When Mo3Cr in Immm (+2% biaxial strain in the (001) plane) is calculated with hybrid DFT (HSE06), the computed band gap E_g is 0.00 eV. We ran DFT (r2SCAN) on ordered Fr2KI0.5Br2.5 in Cm and found that its I–neighbour distance averaged over the 6 closest atoms is 3.703 Å and its Br–neighbour distance averaged over the 6 closest atoms is 3.624 Å. We ran DFT (r2SCAN) on scheelite-type YVO4 in I41/a and found that its average volume per atom is 11.8 Å³/atom. Experiment gives YVO4 (I41/amd) a volume of 13.28 Å³/atom (diffraction). We ran DFT (r2SCAN) on PtNi in R-3m (ε_biax = +2.25% in the (10-10) plane) and found that its average volume per atom is 13.7 Å³/atom.